Computed values

Compound & Space group & Case & Method & Remark & Result & experiment \\
\hline
Mg1 Sb2 & #98 & temperature: 300 & r²SCAN+rVV10 & - & LTC in the direction of easiest heat flow at 300 K from the phonon Boltzmann equation at the r2SCAN level 4.22 W m⁻¹ K⁻¹; average lattice thermal conductivity κ$_{L}$ at 300 K without isotope scattering (Boltzmann transport equation, r2SCAN) 3.48 W m⁻¹ K⁻¹; relative weight of four-phonon processes in the scattering of heat-conducting phonons at 300 K (r2SCAN Boltzmann transport) 11.5 %; mean free path above which phonons carry half of the heat at 300 K (Boltzmann transport, r²SCAN) 50.9 nm; r2SCAN phonon thermal conductivity in the a direction at 300 K from Boltzmann transport theory 3.05 W m⁻¹ K⁻¹; b-axis κ$_{l}$ at T = 300 K obtained by solving the BTE with the r²SCAN functional 3.05 W m⁻¹ K⁻¹ & - \\
zircon-type YAsO4 & I41/amd & temperature: 300 & r²SCAN & - & LTC in the direction of easiest heat flow at 300 K from the phonon Boltzmann equation at the r2SCAN level 17.96 W m⁻¹ K⁻¹; average lattice thermal conductivity κ$_{L}$ at 300 K without isotope scattering (Boltzmann transport equation, r2SCAN) 13.39 W m⁻¹ K⁻¹; relative weight of four-phonon processes in the scattering of heat-conducting phonons at 300 K (r2SCAN Boltzmann transport) 5.9 %; mean free path above which phonons carry half of the heat at 300 K (Boltzmann transport, r²SCAN) 36.8 nm; r2SCAN phonon thermal conductivity in the a direction at 300 K from Boltzmann transport theory 11.08 W m⁻¹ K⁻¹; b-axis κ$_{l}$ at T = 300 K obtained by solving the BTE with the r²SCAN functional 11.08 W m⁻¹ K⁻¹ & - \\
As4 O9 Pb3 & #160 & temperature: 300 & r²SCAN & - & LTC in the direction of easiest heat flow at 300 K from the phonon Boltzmann equation at the r2SCAN level 1.32 W m⁻¹ K⁻¹; average lattice thermal conductivity κ$_{L}$ at 300 K without isotope scattering (Boltzmann transport equation, r2SCAN) 1.25 W m⁻¹ K⁻¹; relative weight of four-phonon processes in the scattering of heat-conducting phonons at 300 K (r2SCAN Boltzmann transport) 13.0 %; mean free path above which phonons carry half of the heat at 300 K (Boltzmann transport, r²SCAN) 23.5 nm; r2SCAN phonon thermal conductivity in the a direction at 300 K from Boltzmann transport theory 1.32 W m⁻¹ K⁻¹; b-axis κ$_{l}$ at T = 300 K obtained by solving the BTE with the r²SCAN functional 1.32 W m⁻¹ K⁻¹ & - \\
As2 Cs3 In1 & #61 & temperature: 300 & r²SCAN+rVV10 & - & LTC in the direction of easiest heat flow at 300 K from the phonon Boltzmann equation at the r2SCAN level 0.25 W m⁻¹ K⁻¹; average lattice thermal conductivity κ$_{L}$ at 300 K without isotope scattering (Boltzmann transport equation, r2SCAN) 0.24 W m⁻¹ K⁻¹; relative weight of four-phonon processes in the scattering of heat-conducting phonons at 300 K (r2SCAN Boltzmann transport) 14.0 %; mean free path above which phonons carry half of the heat at 300 K (Boltzmann transport, r²SCAN) 8.6 nm; r2SCAN phonon thermal conductivity in the a direction at 300 K from Boltzmann transport theory 0.22 W m⁻¹ K⁻¹; b-axis κ$_{l}$ at T = 300 K obtained by solving the BTE with the r²SCAN functional 0.25 W m⁻¹ K⁻¹ & - \\
Ca6 N2 Te3 & #167 & - & r²SCAN+rVV10 & - & LTC in the direction of easiest heat flow at 300 K from the phonon Boltzmann equation at the r2SCAN level 3.38 W m⁻¹ K⁻¹ & - \\
Ag2 Al1 Be6 Ga1 O10 & #164 & - & r²SCAN & - & LTC in the direction of easiest heat flow at 300 K from the phonon Boltzmann equation at the r2SCAN level 70.34 W m⁻¹ K⁻¹ & - \\
Ca1 O6 Te1 Ti1 & #149 & temperature: 300 & r²SCAN & - & LTC in the direction of easiest heat flow at 300 K from the phonon Boltzmann equation at the r2SCAN level 8.41 W m⁻¹ K⁻¹; average lattice thermal conductivity κ$_{L}$ at 300 K without isotope scattering (Boltzmann transport equation, r2SCAN) 7.16 W m⁻¹ K⁻¹; relative weight of four-phonon processes in the scattering of heat-conducting phonons at 300 K (r2SCAN Boltzmann transport) 4.2 %; mean free path above which phonons carry half of the heat at 300 K (Boltzmann transport, r²SCAN) 29.6 nm; r2SCAN phonon thermal conductivity in the a direction at 300 K from Boltzmann transport theory 8.41 W m⁻¹ K⁻¹; b-axis κ$_{l}$ at T = 300 K obtained by solving the BTE with the r²SCAN functional 8.41 W m⁻¹ K⁻¹ & - \\
VO & P63/mmc & temperature: 300 & r²SCAN & without scattering by spins & LTC in the direction of easiest heat flow at 300 K from the phonon Boltzmann equation at the r2SCAN level 62.92 W m⁻¹ K⁻¹; average lattice thermal conductivity κ$_{L}$ at 300 K without isotope scattering (Boltzmann transport equation, r2SCAN) 61.86 W m⁻¹ K⁻¹; r2SCAN phonon thermal conductivity in the a direction at 300 K from Boltzmann transport theory 61.28 W m⁻¹ K⁻¹; b-axis κ$_{l}$ at T = 300 K obtained by solving the BTE with the r²SCAN functional 61.28 W m⁻¹ K⁻¹; phonon thermal conductivity along the c axis at 300 K from r2SCAN Boltzmann transport calculations 62.92 W m⁻¹ K⁻¹ & - \\
Al1 Ga1 Sb2 & #122 & temperature: 300 & r²SCAN+rVV10 & - & LTC in the direction of easiest heat flow at 300 K from the phonon Boltzmann equation at the r2SCAN level 42.83 W m⁻¹ K⁻¹; average lattice thermal conductivity κ$_{L}$ at 300 K without isotope scattering (Boltzmann transport equation, r2SCAN) 42.81 W m⁻¹ K⁻¹; relative weight of four-phonon processes in the scattering of heat-conducting phonons at 300 K (r2SCAN Boltzmann transport) 18.9 %; mean free path above which phonons carry half of the heat at 300 K (Boltzmann transport, r²SCAN) 1297.8 nm; r2SCAN phonon thermal conductivity in the a direction at 300 K from Boltzmann transport theory 42.83 W m⁻¹ K⁻¹; b-axis κ$_{l}$ at T = 300 K obtained by solving the BTE with the r²SCAN functional 42.83 W m⁻¹ K⁻¹ & - \\
Al1 N3 O1 Si2 & #11 & temperature: 300, grain: 20 & r²SCAN & - & LTC in the direction of easiest heat flow at 300 K from the phonon Boltzmann equation at the r2SCAN level 195.69 W m⁻¹ K⁻¹; average lattice thermal conductivity κ$_{L}$ at 300 K without isotope scattering (Boltzmann transport equation, r2SCAN) 120.83 W m⁻¹ K⁻¹; relative weight of four-phonon processes in the scattering of heat-conducting phonons at 300 K (r2SCAN Boltzmann transport) 2.5 %; mean free path above which phonons carry half of the heat at 300 K (Boltzmann transport, r²SCAN) 163.3 nm; r2SCAN phonon thermal conductivity in the a direction at 300 K from Boltzmann transport theory 76.16 W m⁻¹ K⁻¹; b-axis κ$_{l}$ at T = 300 K obtained by solving the BTE with the r²SCAN functional 195.69 W m⁻¹ K⁻¹ & - \\
B2 N4 Sc1 Y1 & #166 & temperature: 300 & r²SCAN & - & LTC in the direction of easiest heat flow at 300 K from the phonon Boltzmann equation at the r2SCAN level 25.44 W m⁻¹ K⁻¹; average lattice thermal conductivity κ$_{L}$ at 300 K without isotope scattering (Boltzmann transport equation, r2SCAN) 22.05 W m⁻¹ K⁻¹; relative weight of four-phonon processes in the scattering of heat-conducting phonons at 300 K (r2SCAN Boltzmann transport) 10.3 %; mean free path above which phonons carry half of the heat at 300 K (Boltzmann transport, r²SCAN) 66.6 nm; r2SCAN phonon thermal conductivity in the a direction at 300 K from Boltzmann transport theory 20.26 W m⁻¹ K⁻¹; b-axis κ$_{l}$ at T = 300 K obtained by solving the BTE with the r²SCAN functional 20.26 W m⁻¹ K⁻¹ & - \\
Ga2 In1 P3 & #44 & temperature: 300 & r²SCAN+rVV10 & - & LTC in the direction of easiest heat flow at 300 K from the phonon Boltzmann equation at the r2SCAN level 55.81 W m⁻¹ K⁻¹; average lattice thermal conductivity κ$_{L}$ at 300 K without isotope scattering (Boltzmann transport equation, r2SCAN) 51.76 W m⁻¹ K⁻¹; relative weight of four-phonon processes in the scattering of heat-conducting phonons at 300 K (r2SCAN Boltzmann transport) 18.3 %; mean free path above which phonons carry half of the heat at 300 K (Boltzmann transport, r²SCAN) 492.5 nm; r2SCAN phonon thermal conductivity in the a direction at 300 K from Boltzmann transport theory 55.81 W m⁻¹ K⁻¹; b-axis κ$_{l}$ at T = 300 K obtained by solving the BTE with the r²SCAN functional 45.58 W m⁻¹ K⁻¹ & - \\
hexagonal antiperovskite Ba$_{3}$BiN & - & - & r²SCAN+rVV10 & - & LTC in the direction of easiest heat flow at 300 K from the phonon Boltzmann equation at the r2SCAN level 2.79 W m⁻¹ K⁻¹ & - \\
Ce1 Hf1 O6 Sb1 & #149 & temperature: 300 & r²SCAN & without scattering by spins & LTC in the direction of easiest heat flow at 300 K from the phonon Boltzmann equation at the r2SCAN level 8.04 W m⁻¹ K⁻¹; average lattice thermal conductivity κ$_{L}$ at 300 K without isotope scattering (Boltzmann transport equation, r2SCAN) 7.28 W m⁻¹ K⁻¹; r2SCAN phonon thermal conductivity in the a direction at 300 K from Boltzmann transport theory 8.04 W m⁻¹ K⁻¹; b-axis κ$_{l}$ at T = 300 K obtained by solving the BTE with the r²SCAN functional 8.04 W m⁻¹ K⁻¹; phonon thermal conductivity along the c axis at 300 K from r2SCAN Boltzmann transport calculations 5.69 W m⁻¹ K⁻¹ & - \\
Al1 Au1 Sn1 Te4 & #82 & temperature: 300 & r²SCAN+rVV10 & - & LTC in the direction of easiest heat flow at 300 K from the phonon Boltzmann equation at the r2SCAN level 0.94 W m⁻¹ K⁻¹; average lattice thermal conductivity κ$_{L}$ at 300 K without isotope scattering (Boltzmann transport equation, r2SCAN) 0.88 W m⁻¹ K⁻¹; relative weight of four-phonon processes in the scattering of heat-conducting phonons at 300 K (r2SCAN Boltzmann transport) 21.8 %; mean free path above which phonons carry half of the heat at 300 K (Boltzmann transport, r²SCAN) 48.8 nm; r2SCAN phonon thermal conductivity in the a direction at 300 K from Boltzmann transport theory 0.94 W m⁻¹ K⁻¹; b-axis κ$_{l}$ at T = 300 K obtained by solving the BTE with the r²SCAN functional 0.94 W m⁻¹ K⁻¹ & - \\
BeAlB & F-43m & temperature: 300 & r²SCAN & without scattering by electrons & LTC in the direction of easiest heat flow at 300 K from the phonon Boltzmann equation at the r2SCAN level 28.91 W m⁻¹ K⁻¹; average lattice thermal conductivity κ$_{L}$ at 300 K without isotope scattering (Boltzmann transport equation, r2SCAN) 29.35 W m⁻¹ K⁻¹; r2SCAN phonon thermal conductivity in the a direction at 300 K from Boltzmann transport theory 28.91 W m⁻¹ K⁻¹; b-axis κ$_{l}$ at T = 300 K obtained by solving the BTE with the r²SCAN functional 28.91 W m⁻¹ K⁻¹; phonon thermal conductivity along the c axis at 300 K from r2SCAN Boltzmann transport calculations 28.91 W m⁻¹ K⁻¹ & - \\
CdZnTe2 & R3m & temperature: 300 & r²SCAN & - & LTC in the direction of easiest heat flow at 300 K from the phonon Boltzmann equation at the r2SCAN level 5.36 W m⁻¹ K⁻¹; average lattice thermal conductivity κ$_{L}$ at 300 K without isotope scattering (Boltzmann transport equation, r2SCAN) 5.36 W m⁻¹ K⁻¹; relative weight of four-phonon processes in the scattering of heat-conducting phonons at 300 K (r2SCAN Boltzmann transport) 22.0 %; mean free path above which phonons carry half of the heat at 300 K (Boltzmann transport, r²SCAN) 75.3 nm; r2SCAN phonon thermal conductivity in the a direction at 300 K from Boltzmann transport theory 5.36 W m⁻¹ K⁻¹; b-axis κ$_{l}$ at T = 300 K obtained by solving the BTE with the r²SCAN functional 5.36 W m⁻¹ K⁻¹ & Cd0.5Zn0.5Te (alloy, F-43m): thermal conductivity 2.473 W/(m K) (295 K, photopyroelectric diffusivity and effusivity) \\
chalcopyrite beryllium silicon nitride & - & temperature: 300, grain: 20 & r²SCAN & - & LTC in the direction of easiest heat flow at 300 K from the phonon Boltzmann equation at the r2SCAN level 205.09 W m⁻¹ K⁻¹; average lattice thermal conductivity κ$_{L}$ at 300 K without isotope scattering (Boltzmann transport equation, r2SCAN) 187.55 W m⁻¹ K⁻¹; relative weight of four-phonon processes in the scattering of heat-conducting phonons at 300 K (r2SCAN Boltzmann transport) 2.1 %; mean free path above which phonons carry half of the heat at 300 K (Boltzmann transport, r²SCAN) 179.5 nm; r2SCAN phonon thermal conductivity in the a direction at 300 K from Boltzmann transport theory 166.64 W m⁻¹ K⁻¹; b-axis κ$_{l}$ at T = 300 K obtained by solving the BTE with the r²SCAN functional 166.64 W m⁻¹ K⁻¹ & - \\
BaGeO3 & P63cm & temperature: 300 & r²SCAN & - & LTC in the direction of easiest heat flow at 300 K from the phonon Boltzmann equation at the r2SCAN level 14.74 W m⁻¹ K⁻¹; relative weight of four-phonon processes in the scattering of heat-conducting phonons at 300 K (r2SCAN Boltzmann transport) 9.3 %; mean free path above which phonons carry half of the heat at 300 K (Boltzmann transport, r²SCAN) 14.8 nm; phonon thermal conductivity along the c axis at 300 K from r2SCAN Boltzmann transport calculations 14.74 W m⁻¹ K⁻¹ & - \\
Al4O3(AsO4)2 & P-1 & temperature: 300 & r²SCAN+D4 & - & LTC in the direction of easiest heat flow at 300 K from the phonon Boltzmann equation at the r2SCAN level 7.91 W m⁻¹ K⁻¹; average lattice thermal conductivity κ$_{L}$ at 300 K without isotope scattering (Boltzmann transport equation, r2SCAN) 5.72 W m⁻¹ K⁻¹; relative weight of four-phonon processes in the scattering of heat-conducting phonons at 300 K (r2SCAN Boltzmann transport) 14.0 %; mean free path above which phonons carry half of the heat at 300 K (Boltzmann transport, r²SCAN) 15.2 nm; r2SCAN phonon thermal conductivity in the a direction at 300 K from Boltzmann transport theory 7.09 W m⁻¹ K⁻¹; b-axis κ$_{l}$ at T = 300 K obtained by solving the BTE with the r²SCAN functional 6.92 W m⁻¹ K⁻¹ & - \\
Cd2 Mg2 S3 Se1 & #160 & temperature: 300 & r²SCAN & - & LTC in the direction of easiest heat flow at 300 K from the phonon Boltzmann equation at the r2SCAN level 8.25 W m⁻¹ K⁻¹; average lattice thermal conductivity κ$_{L}$ at 300 K without isotope scattering (Boltzmann transport equation, r2SCAN) 6.91 W m⁻¹ K⁻¹; relative weight of four-phonon processes in the scattering of heat-conducting phonons at 300 K (r2SCAN Boltzmann transport) 23.0 %; mean free path above which phonons carry half of the heat at 300 K (Boltzmann transport, r²SCAN) 32.5 nm; r2SCAN phonon thermal conductivity in the a direction at 300 K from Boltzmann transport theory 8.25 W m⁻¹ K⁻¹; b-axis κ$_{l}$ at T = 300 K obtained by solving the BTE with the r²SCAN functional 8.25 W m⁻¹ K⁻¹ & - \\
In1 Sb1 Si2 Te6 & #146 & temperature: 300 & r²SCAN+rVV10 & - & LTC in the direction of easiest heat flow at 300 K from the phonon Boltzmann equation at the r2SCAN level 2.23 W m⁻¹ K⁻¹; average lattice thermal conductivity κ$_{L}$ at 300 K without isotope scattering (Boltzmann transport equation, r2SCAN) 1.74 W m⁻¹ K⁻¹; relative weight of four-phonon processes in the scattering of heat-conducting phonons at 300 K (r2SCAN Boltzmann transport) 5.0 %; mean free path above which phonons carry half of the heat at 300 K (Boltzmann transport, r²SCAN) 45.5 nm; r2SCAN phonon thermal conductivity in the a direction at 300 K from Boltzmann transport theory 2.23 W m⁻¹ K⁻¹; b-axis κ$_{l}$ at T = 300 K obtained by solving the BTE with the r²SCAN functional 2.23 W m⁻¹ K⁻¹ & - \\
Se6 Ta2 V1 W1 & #182 & temperature: 300 & r²SCAN & without scattering by spins & LTC in the direction of easiest heat flow at 300 K from the phonon Boltzmann equation at the r2SCAN level 13.61 W m⁻¹ K⁻¹; average lattice thermal conductivity κ$_{L}$ at 300 K without isotope scattering (Boltzmann transport equation, r2SCAN) 10.62 W m⁻¹ K⁻¹; r2SCAN phonon thermal conductivity in the a direction at 300 K from Boltzmann transport theory 13.61 W m⁻¹ K⁻¹; b-axis κ$_{l}$ at T = 300 K obtained by solving the BTE with the r²SCAN functional 13.61 W m⁻¹ K⁻¹; phonon thermal conductivity along the c axis at 300 K from r2SCAN Boltzmann transport calculations 3.96 W m⁻¹ K⁻¹ & - \\
chalcopyrite silver indium telluride & - & temperature: 300 & r²SCAN+rVV10 & - & LTC in the direction of easiest heat flow at 300 K from the phonon Boltzmann equation at the r2SCAN level 1.68 W m⁻¹ K⁻¹; average lattice thermal conductivity κ$_{L}$ at 300 K without isotope scattering (Boltzmann transport equation, r2SCAN) 1.59 W m⁻¹ K⁻¹; relative weight of four-phonon processes in the scattering of heat-conducting phonons at 300 K (r2SCAN Boltzmann transport) 35.0 %; mean free path above which phonons carry half of the heat at 300 K (Boltzmann transport, r²SCAN) 91.2 nm; r2SCAN phonon thermal conductivity in the a direction at 300 K from Boltzmann transport theory 1.54 W m⁻¹ K⁻¹; b-axis κ$_{l}$ at T = 300 K obtained by solving the BTE with the r²SCAN functional 1.54 W m⁻¹ K⁻¹ & thermal conductivity 1.57 W/(m K) (polycrystal, 295 K, less the electrons' part, laser flash) \\
Sc1 Se1 Te3 Y1 & #2 & temperature: 300 & r²SCAN & - & LTC in the direction of easiest heat flow at 300 K from the phonon Boltzmann equation at the r2SCAN level 1.11 W m⁻¹ K⁻¹; average lattice thermal conductivity κ$_{L}$ at 300 K without isotope scattering (Boltzmann transport equation, r2SCAN) 0.96 W m⁻¹ K⁻¹; relative weight of four-phonon processes in the scattering of heat-conducting phonons at 300 K (r2SCAN Boltzmann transport) 9.8 %; mean free path above which phonons carry half of the heat at 300 K (Boltzmann transport, r²SCAN) 16.9 nm; r2SCAN phonon thermal conductivity in the a direction at 300 K from Boltzmann transport theory 1.02 W m⁻¹ K⁻¹; b-axis κ$_{l}$ at T = 300 K obtained by solving the BTE with the r²SCAN functional 1.02 W m⁻¹ K⁻¹ & - \\
As1 Cs1 O3 & #14 & - & r²SCAN & - & LTC in the direction of easiest heat flow at 300 K from the phonon Boltzmann equation at the r2SCAN level 1.49 W m⁻¹ K⁻¹ & - \\
LiSr2AgB2S6 & P21/c & temperature: 300 & r²SCAN & - & LTC in the direction of easiest heat flow at 300 K from the phonon Boltzmann equation at the r2SCAN level 0.48 W m⁻¹ K⁻¹; average lattice thermal conductivity κ$_{L}$ at 300 K without isotope scattering (Boltzmann transport equation, r2SCAN) 0.41 W m⁻¹ K⁻¹; relative weight of four-phonon processes in the scattering of heat-conducting phonons at 300 K (r2SCAN Boltzmann transport) 23.8 %; mean free path above which phonons carry half of the heat at 300 K (Boltzmann transport, r²SCAN) 6.1 nm; r2SCAN phonon thermal conductivity in the a direction at 300 K from Boltzmann transport theory 0.33 W m⁻¹ K⁻¹; b-axis κ$_{l}$ at T = 300 K obtained by solving the BTE with the r²SCAN functional 0.48 W m⁻¹ K⁻¹ & - \\
Mg1 Na4 O6 W1 & #5 & temperature: 300 & r²SCAN & - & LTC in the direction of easiest heat flow at 300 K from the phonon Boltzmann equation at the r2SCAN level 4.78 W m⁻¹ K⁻¹; average lattice thermal conductivity κ$_{L}$ at 300 K without isotope scattering (Boltzmann transport equation, r2SCAN) 4.04 W m⁻¹ K⁻¹; relative weight of four-phonon processes in the scattering of heat-conducting phonons at 300 K (r2SCAN Boltzmann transport) 10.9 %; mean free path above which phonons carry half of the heat at 300 K (Boltzmann transport, r²SCAN) 30.1 nm; r2SCAN phonon thermal conductivity in the a direction at 300 K from Boltzmann transport theory 4.78 W m⁻¹ K⁻¹; b-axis κ$_{l}$ at T = 300 K obtained by solving the BTE with the r²SCAN functional 3.85 W m⁻¹ K⁻¹ & - \\
Se2 Te1 Zn3 & #9 & - & r²SCAN+rVV10 & - & LTC in the direction of easiest heat flow at 300 K from the phonon Boltzmann equation at the r2SCAN level 11.87 W m⁻¹ K⁻¹ & - \\